First-principles data

1. BiPb (P4/mmm), -3% equibiaxial strain in (110), other strain components zero: PBEsol density of states within about 0.2 eV of the Fermi level 0.499 states/eV per atom, mean Fermi velocity 11.76 10⁵ m/s, mean in-plane stress, positive in tension -3.872 GPa
2. Ni2CoFe2Mn (P2/m), uniaxial [010] strain of +1.6%: PBE density of states within about 0.2 eV of the Fermi level 0.714 states/eV per atom, spin polarisation near the Fermi level -45.30 %, largest spin moment on one atom 3.206 μB, energy relative to the unstrained cell 1.242 meV/atom, uniaxial stress, positive in tension 2.044 GPa
3. Ti2SiGe (P-6m2), -2.4% biaxial strain in the (0001) plane, other dimensions held: PBEsol (remark: doubtful) density of states within about 0.2 eV of the Fermi level 0.532 states/eV per atom
4. PdPtSi2 (Pmn2_1): r2SCAN density of states within about 0.2 eV of the Fermi level 0.215 states/eV per atom
5. CoMo2 (Fm-3m), at 3 GPa: LDA (VWN) density of states within about 0.2 eV of the Fermi level 1.226 states/eV per atom, mean Fermi velocity 3.498 10⁵ m/s
6. PtHfSe2Te2 (Pm): r2SCAN+rVV10 density of states within about 0.2 eV of the Fermi level 0.201 states/eV per atom
7. ZrCu (Cmcm), uniaxial [001] strain of +1%: PBEsol density of states within about 0.2 eV of the Fermi level 0.939 states/eV per atom, mean Fermi velocity 2.397 10⁵ m/s, energy relative to the unstrained cell 0.667 meV/atom, uniaxial stress, positive in tension 1.366 GPa
8. Pb2Mn2PAs (Pmm2): MS2 density of states within about 0.2 eV of the Fermi level 0.525 states/eV per atom, largest spin moment on one atom 3.408 μB
9. MoTaS2Se2 (P3m1), biaxial ε_∥ = -3%, (0001) plane: PBE density of states within about 0.2 eV of the Fermi level 0.437 states/eV per atom
10. GdAgAl3 (I4mm): PBEsol (remark: doubtful) density of states within about 0.2 eV of the Fermi level 0.271 states/eV per atom, spin polarisation near the Fermi level -20.90 %
11. CoNiSn2 (Pmm2), +2.4% uniaxial strain along [100]: rVV10 density of states within about 0.2 eV of the Fermi level 0.646 states/eV per atom, mean Fermi velocity 2.795 10⁵ m/s, spin polarisation near the Fermi level -52.10 %, largest spin moment on one atom 0.396 μB
12. RuSi2 (Fm-3m), at the lattice parameters of CoSi2: PBE density of states within about 0.2 eV of the Fermi level 0.611 states/eV per atom, elastic constant C11 310.4 GPa, elastic constant C12 351.0 GPa, elastic constant C44 -42.97 GPa
13. CoPSe3 (R-3), at 4 GPa: r2SCAN+rVV10 density of states within about 0.2 eV of the Fermi level 0.375 states/eV per atom
14. Mo2CrTaN4 (P-6m2): PBE density of states within about 0.2 eV of the Fermi level 0.468 states/eV per atom
15. L10 FeNi, at 3 GPa: r2SCAN density of states within about 0.2 eV of the Fermi level 0.537 states/eV per atom, mean Fermi velocity 5.547 10⁵ m/s, spin polarisation near the Fermi level -51.99 %, largest spin moment on one atom 2.822 μB [lab value: FeNi (alloy, Fm-3m) at ambient pressure: ordered moment 2.6 μB (for Fe, neutron diffuse scattering)]
16. NbTiBa2S6 (P-3m1), ε = -2.4% along [1-100], all other strain components zero: PBE (remark: doubtful) density of states within about 0.2 eV of the Fermi level 0.111 states/eV per atom
17. Ni2GeSi (P21), +2.4% biaxial strain in the (001) plane, other dimensions held: LDA density of states within about 0.2 eV of the Fermi level 0.395 states/eV per atom
18. PbSi3C4 (R3m), at the lattice parameters of GeSi3C4: PBEsol density of states within about 0.2 eV of the Fermi level 0.291 states/eV per atom
19. AgSi2 (I4/mcm): LDA density of states within about 0.2 eV of the Fermi level 0.418 states/eV per atom
20. W3Ge2Si4 (Fmm2), -1.6% biaxial strain in the (010) plane: r2SCAN density of states within about 0.2 eV of the Fermi level 0.076 states/eV per atom, energy relative to the unstrained cell 13.41 meV/atom, mean in-plane stress, positive in tension -9.903 GPa
21. RuCo3 (R-3m): vdW-DF-cx density of states within about 0.2 eV of the Fermi level 1.347 states/eV per atom, mean Fermi velocity 3.108 10⁵ m/s, spin polarisation near the Fermi level -32.68 %, largest spin moment on one atom 1.555 μB
22. Ni6PtFe (Pmm2): SCAN density of states within about 0.2 eV of the Fermi level 0.961 states/eV per atom, spin polarisation near the Fermi level -68.76 %, largest spin moment on one atom 3.171 μB
23. GePb3C3Sn (Pm), biaxial ε_∥ = +1%, (100) plane: PBE density of states within about 0.2 eV of the Fermi level 0.212 states/eV per atom, energy relative to the unstrained cell 1.868 meV/atom, mean in-plane stress, positive in tension 1.328 GPa
24. rock-salt thulium monoarsenide (Fm-3m): LDA (remark: doubtful) density of states within about 0.2 eV of the Fermi level 2.365 states/eV per atom